First-principles data

Crystal, Space group, measured, Functional, Result
La6Ni6P17, I-43m, -, DFT-r2SCAN, degree of cancellation of the positive thermal expansivity contribution by negative-γ phonon modes at T = 300 K (r2SCAN meta-GGA) 0.00 %; direction-averaged CLTE at 300 K (full QHA with r2SCAN) 8.7 ×10⁻⁶ K⁻¹
hexagonal ZnTi₄N₃, P6₃/mmc, -, DFT-r2SCAN, degree of cancellation of the positive thermal expansivity contribution by negative-γ phonon modes at T = 300 K (r2SCAN meta-GGA) 0.00 %; direction-averaged CLTE at 300 K (full QHA with r2SCAN) 8.1 ×10⁻⁶ K⁻¹
cubic Ba₆Mg₂₃, Fm3̄m, -, DFT-r2SCAN, degree of cancellation of the positive thermal expansivity contribution by negative-γ phonon modes at T = 300 K (r2SCAN meta-GGA) 0.00 %; direction-averaged CLTE at 300 K (full QHA with r2SCAN) 22.7 ×10⁻⁶ K⁻¹; high-temperature α_V·B_T (r2SCAN estimate) 1.60 MPa/K
β-copper(II) pyrovanadate, -, "linear thermal expansion coefficient -3.7 10⁻⁶/K (295 to 723 K, high-temperature X-ray diffraction)", DFT-r2SCAN, degree of cancellation of the positive thermal expansivity contribution by negative-γ phonon modes at T = 300 K (r2SCAN meta-GGA) 47 %; direction-averaged CLTE at 300 K (full QHA with r2SCAN) 3.0 ×10⁻⁶ K⁻¹; mean thermal pressure coefficient over 300–1000 K (r2SCAN) 0.78 MPa/K
Nd3S4, I4/mmm, Nd3S4 (I-43d): linear thermal expansion coefficient 14.5 10⁻⁶/K, DFT-r2SCAN, degree of cancellation of the positive thermal expansivity contribution by negative-γ phonon modes at T = 300 K (r2SCAN meta-GGA) 3 %; direction-averaged CLTE at 300 K (full QHA with r2SCAN) 9.1 ×10⁻⁶ K⁻¹
cubic Sc₆Al₂O, Fm3̄m, -, DFT-r2SCAN, degree of cancellation of the positive thermal expansivity contribution by negative-γ phonon modes at T = 300 K (r2SCAN meta-GGA) 0.00 %; direction-averaged CLTE at 300 K (full QHA with r2SCAN) 11.5 ×10⁻⁶ K⁻¹; high-temperature α_V·B_T (r2SCAN estimate) 2.89 MPa/K
NaSbTe2, R-3m, -, r²SCAN+rVV10, degree of cancellation of the positive thermal expansivity contribution by negative-γ phonon modes at T = 300 K (r2SCAN meta-GGA) 0.00 %
orthorhombic CaRh₂O₄, Pnma, -, DFT-r2SCAN, degree of cancellation of the positive thermal expansivity contribution by negative-γ phonon modes at T = 300 K (r2SCAN meta-GGA) 0.00 %; direction-averaged CLTE at 300 K (full QHA with r2SCAN) 7.2 ×10⁻⁶ K⁻¹
L10 FeNi, P4/mmm, -, DFT-r2SCAN, degree of cancellation of the positive thermal expansivity contribution by negative-γ phonon modes at T = 300 K (r2SCAN meta-GGA) 0.00 %; direction-averaged CLTE at 300 K (full QHA with r2SCAN) 13.5 ×10⁻⁶ K⁻¹
monoclinic bismuth sulphate, C2/c, -, DFT-r2SCAN, "degree of cancellation of the positive thermal expansivity contribution by negative-γ phonon modes at T = 300 K (r2SCAN meta-GGA) 4 %; maximum directional CTE α_max (r2SCAN, 300 K) 27.3 ×10⁻⁶ K⁻¹; minimum eigenvalue of the thermal expansion tensor at T = 300 K calculated with r2SCAN 2.8 ×10⁻⁶ K⁻¹; lowest axial thermal expansion coefficient α_min at 300 K from r²SCAN 2.8 ×10⁻⁶ K⁻¹"
Nb2Pt, P42/mnm, -, DFT-r2SCAN, degree of cancellation of the positive thermal expansivity contribution by negative-γ phonon modes at T = 300 K (r2SCAN meta-GGA) 0.00 %; direction-averaged CLTE at 300 K (full QHA with r2SCAN) 7.4 ×10⁻⁶ K⁻¹; per-kelvin thermal expansion mismatch stress on a silicon wafer (using the r2SCAN expansivity) 1.78 MPa/K
alpha′-FeCo, -, -, DFT-r2SCAN, degree of cancellation of the positive thermal expansivity contribution by negative-γ phonon modes at T = 300 K (r2SCAN meta-GGA) 0.00 %; direction-averaged CLTE at 300 K (full QHA with r2SCAN) 8.3 ×10⁻⁶ K⁻¹
D022 niobium trialuminide, -, -, DFT-r2SCAN, degree of cancellation of the positive thermal expansivity contribution by negative-γ phonon modes at T = 300 K (r2SCAN meta-GGA) 0.00 %; direction-averaged CLTE at 300 K (full QHA with r2SCAN) 8.8 ×10⁻⁶ K⁻¹; per-kelvin thermal expansion mismatch stress on a silicon wafer (using the r2SCAN expansivity) 1.92 MPa/K
tetragonal NbMnPd₆, P4/mmm, -, DFT-r2SCAN, degree of cancellation of the positive thermal expansivity contribution by negative-γ phonon modes at T = 300 K (r2SCAN meta-GGA) 0.00 %; direction-averaged CLTE at 300 K (full QHA with r2SCAN) 12.2 ×10⁻⁶ K⁻¹
BaLaAlO4, P212121, -, DFT-r2SCAN, degree of cancellation of the positive thermal expansivity contribution by negative-γ phonon modes at T = 300 K (r2SCAN meta-GGA) 0.00 %; direction-averaged CLTE at 300 K (full QHA with r2SCAN) 11.5 ×10⁻⁶ K⁻¹; thermal expansion mismatch (r2SCAN mean α_L over 300–1000 K vs. 5 × 10⁻⁶/K) 6.87 ×10⁻⁶ K⁻¹
BaCuN, C2/c, -, DFT-r2SCAN, degree of cancellation of the positive thermal expansivity contribution by negative-γ phonon modes at T = 300 K (r2SCAN meta-GGA) 1 %; direction-averaged CLTE at 300 K (full QHA with r2SCAN) 12.9 ×10⁻⁶ K⁻¹
orthorhombic BaRh₅P₂, Immm, -, DFT-r2SCAN, degree of cancellation of the positive thermal expansivity contribution by negative-γ phonon modes at T = 300 K (r2SCAN meta-GGA) 0.00 %; direction-averaged CLTE at 300 K (full QHA with r2SCAN) 11.8 ×10⁻⁶ K⁻¹; per-kelvin thermal expansion mismatch stress on a silicon wafer (using the r2SCAN expansivity) 1.97 MPa/K
orthorhombic Sc₃Ir, Pnma, -, DFT-r2SCAN, degree of cancellation of the positive thermal expansivity contribution by negative-γ phonon modes at T = 300 K (r2SCAN meta-GGA) 0.00 %; direction-averaged CLTE at 300 K (full QHA with r2SCAN) 11.4 ×10⁻⁶ K⁻¹; abs(mean α_L − 21 × 10⁻⁶/K) at 300 K (r²SCAN) 10.1 ×10⁻⁶ K⁻¹
hexagonal Ti₄GaC₃, P6₃/mmc, -, DFT-r2SCAN, degree of cancellation of the positive thermal expansivity contribution by negative-γ phonon modes at T = 300 K (r2SCAN meta-GGA) 0.00 %; direction-averaged CLTE at 300 K (full QHA with r2SCAN) 6.7 ×10⁻⁶ K⁻¹
Y2Ni7, R-3m, -, DFT-r2SCAN, degree of cancellation of the positive thermal expansivity contribution by negative-γ phonon modes at T = 300 K (r2SCAN meta-GGA) 0.00 %; direction-averaged CLTE at 300 K (full QHA with r2SCAN) 11.6 ×10⁻⁶ K⁻¹
triclinic Hf₈GeSi₇, P1̄, -, DFT-r2SCAN, degree of cancellation of the positive thermal expansivity contribution by negative-γ phonon modes at T = 300 K (r2SCAN meta-GGA) 0.00 %; direction-averaged CLTE at 300 K (full QHA with r2SCAN) 8.0 ×10⁻⁶ K⁻¹
orthorhombic Sm₂Ir₂Cu, Immm, -, DFT-r2SCAN, degree of cancellation of the positive thermal expansivity contribution by negative-γ phonon modes at T = 300 K (r2SCAN meta-GGA) 0.00 %; direction-averaged CLTE at 300 K (full QHA with r2SCAN) 11.4 ×10⁻⁶ K⁻¹